Computed values

Measurements on SrO2 (I4/mmm) find a volume of 13.76 Å³/atom (diffraction). According to LDA, SrO2 (strontium peroxide) (space group I4/mmm) has an average volume per atom of 13 Å³ per atom.

At the r2SCAN level, BaBi2Al2O7 (space group R32) (-1% uniaxial strain along [0001]) shows an average volume per atom of 18 Å³ per atom.

According to CHGNet 0.3.0 (machine-learned potential), Mg3MnN2O (space group P4/mmm) has a Hill shear modulus of 46.83 GPa, a Hill Young's modulus EH of 120.4 GPa, a C11 of 178.8 GPa, a C12 of 61.42 GPa, a C13 of 47.76 GPa and a C33 of 172.8 GPa.

At the TASK level, Fr2AsOF5 (space group I4mm) shows a calculated minimum direct energy gap of 5.360 eV.

According to PET-OMat-S (machine-learned potential), TaNbMn2Cr2 (space group Imm2) has an incompressibility of 211 GPa.

At the r2SCAN level, Mn2Rh3As (space group P-3m1) shows an electronic density of states near the Fermi level (within about 0.2 eV) of 0.305 states/eV per atom, a spin polarization near the Fermi level of 87.87 % and a largest atomic spin magnetic moment of 3.876 μ_B.

According to AM05, CsGeO6I (space group P312) has a formation energy of -1.0 eV/atom.

According to PET-OMat-S+D3(BJ) (machine-learned potential), TlGaSSe (space group P63mc) (+1.2% uniaxial strain along [11-20]) has an average volume per atom of 26 Å³ per atom.

According to HSE06, CoNiRu6 (space group Cmmm) has a net magnetic moment μ of 1.2 μ_B/atom.

At the LDA level, Cs2N3I (space group P4/mbm) (remark: doubtful: it includes the strain energy of another functional's geometry) shows a formation energy of -0.9 eV/atom.

At the PBEsol level, Bi6O8S (space group R-3) (pressurized to 7.5 GPa) shows an average volume per atom of 16 Å³ per atom.

At the PET-OMat-S (machine-learned potential) level, Cs3SO4H (space group P-43m) shows an average volume per atom of 25 Å³ per atom.

According to PBEsol, Ga3Al2P4Sb (space group R3m) has a lowest optical phonon frequency at Γ (imaginary shown as negative) of 39.85 cm^-1, a reflectivity at 589 nm of 36.89 %, a refractive index at a wavelength of 589 nm of 4.055, an optical extinction coefficient at a wavelength of 589 nm of 0.384, a refractive index at a wavelength of 193 nm of 1.141 and an optical extinction coefficient at a wavelength of 193 nm of 2.657.

At the r2SCAN level, In4Al3PAs6 (space group R3m) shows a calculated band gap of 0.9 eV.

At the r2SCAN level, Cu2ZnSnSe3Te (space group Cm) (remark: doubtful: it includes the strain energy of another functional's geometry) shows a formation energy of -0.4 eV/atom.

At the PBEsol level, Be2Cd3S4Te (space group R3m) shows an electron band mass of 0.18 m_e.